DFT results

NbAs [I4$_1$md], using the NbP cell parameters by DFT (LDA) → bulk modulus 281 GPa; vs lab value: NbAs (tetragonal, I41md): bulk modulus 180 GPa (high-pressure XRD)
SrLaMn4O7 [P21] by DFT-r2SCAN → theoretical gap between filled and empty bands at the mesh's k-points, which can be wider than the band gap (0 if under 0.1 eV) 0.37 eV
HfZrO$_4$ [Pc], -1.5% equibiaxial strain in (001), other strain components zero by DFT-HSE06 → theoretical band gap 5.82 eV
YSbI$_6$ [R3] by PET-MAD-S 1.6+D3(BJ) (machine-learned potential) → bulk modulus 11 GPa
TiWSi4 [Amm2], -3.6% uniaxial strain along [001] by DFT-r2SCAN → longest distance from Ti to its first shell of neighbours 2.654 Å, mean transverse strain 0.917 %
MoCo3Si8 [Cmmm] by GFN1-xTB (tight binding) → volume 15.0 Å³ per atom
stannite Cu2ZnGeS4 [I-42m] by CHGNet 0.3.0 (machine-learned potential) → shear modulus (Hill average) 10.49 GPa, Young's modulus (Hill average) 29.91 GPa, elastic constant C11 76.07 GPa, elastic constant C12 62.40 GPa, elastic constant C13 63.53 GPa, elastic constant C33 76.55 GPa
MoWO$_5$ [I4mm], using the SnWO$_5$ cell parameters by DFT-PBEsol → density of states within about 0.2 eV of the Fermi level 0.429 states/eV per atom
GeP, freestanding sheet, strained +0.5% along both in-plane axes by DFT (LDA) → electron affinity 4.32 eV
VSnS$_4$ [P3m1] by DFT-r2SCAN → largest spin moment on one atom 1.175 μB
SnSiO$_4$ [I4$_1$md] by GW (G₀W₀@PBE) → theoretical smallest direct gap 4.716 eV
Co$_2$Cu$_2$Al [Imm2], uniaxially strained by -0.5% along [100] by DFT-PBEsol → lattice constant a 2.624 Å, lattice constant b 3.322 Å, lattice constant c 12.98 Å, density 7.978 g/cm³, mean distance to the nearest neighbour 2.459 Å, shortest distance from Co to its first shell of neighbours 2.420 Å
SrCaHf$_2$O$_6$ [Imm2] by SevenNet-l3i5+D3(BJ) (machine-learned potential) → lowest optical phonon at the zone centre (negative if imaginary) 51.62 cm⁻¹
FeSi-type RuSi by DFT-PBEsol → theoretical band gap 0.24 eV; vs lab value: band gap 0.26 eV (electrical transport)
W$_2$MoGe$_3$Si$_3$ [I4mm], biaxially strained by +2% in the (001) plane by revTPSS → energy relative to the unstrained cell 16.48 meV/atom, mean in-plane stress, positive in tension 9.129 GPa
TaNb3N4 [Pmm2] by DFT-PBE → theoretical smallest direct gap 0.637 eV
AlTaO$_4$ [Cmc2$_1$], biaxially strained by -0.75% in the (001) plane by DFT-r2SCAN (remark: doubtful) → hole mass (harmonic mean over directions) 1.331 m_e
Sc$_2$InGaO$_6$ [R32], ordered R32 structure with 0% unlike-atom pairs by SevenNet-0 (machine-learned potential) → energy relative to the R3 order 0.083 meV/atom
FeCo$_2$Pd [P4/mmm] by PET-OMat-S (machine-learned potential) → volume 12.3 Å³ per atom
Bi$_5$PSe$_3$Te$_3$ [P3m1] by rVV10 → bulk modulus 39 GPa
Ru5Si3 [Pbam] by DFT-PBEsol → longest distance from Si to its first shell of neighbours 3.073 Å
B$_2$NAs [P$\bar{4}$m2], biaxially strained by -1% in the (110) plane by DFT-r2SCAN (remark: doubtful: differences from other cells or methods may come from unequal k-meshes, smearings or other settings; without LO-TO splitting) → highest zone-center phonon 874 cm⁻¹
B13C2 [R-3m], -1.5% biaxial strain in the (10-10) plane by DFT-r2SCAN → lattice constant c 11.91 Å, density 2.515 g/cm³, mean distance to the nearest neighbour 1.619 Å, shortest distance from C to its first shell of neighbours 1.428 Å, longest distance from C to its first shell of neighbours 1.601 Å, strain normal to the (10-10) plane 0.558 %; vs lab value: unstrained B13C2 (rhombohedral, R-3m): a = 5.67, c = 12.19 Å (hexagonal axes); unstrained B6.5C (alloy, R-3m): density 2.44 g/cm³ (X-ray)
TlAlTe$_2$ [I4/mcm] by DFT (LDA) → lowest optical phonon at the zone centre (negative if imaginary) 17.89 cm⁻¹
BaMnSb$_2$ [I4/mmm], ε = +1.5% along [110], all other strain components zero by MACE-MPA-0 (machine-learned potential) → energy relative to the unstrained cell 1.371 meV/atom, uniaxial stress, positive in tension 0.931 GPa
HgZn$_3$S$_4$ [P$\bar{4}$m2], biaxially strained by +1.2% in the (001) plane by DFT-PBEsol → theoretical smallest direct gap 1.107 eV
aluminium trichloride [#12] by PBE0 → theoretical band gap 7.34 eV
rhombohedral Sb$_2$Se$_3$ by PBE+D4 → volume 26.2 Å³ per atom; vs lab value: Sb2Se3 (Pnma): volume 26.92 Å³/atom (diffraction)
LiNbP3O10H [C2] by DFT-PBEsol → formation energy -2.03 eV per atom
Cr3MnSe4 [P2/m], +2.4% uniaxial strain along [100] by RPBE → density of states within about 0.2 eV of the Fermi level 0.723 states/eV per atom, spin polarisation near the Fermi level -17.72 %, largest spin moment on one atom 3.753 μB
Rb$_4$TiSe$_4$ [P$\bar{4}$3m] by DFT-PBEsol (remark: doubtful) → hole mass (harmonic mean over directions) 5.138 m_e
Zr$_7$NbC$_4$ [R3m] by rev-vdW-DF2 → theoretical band gap 0.00 eV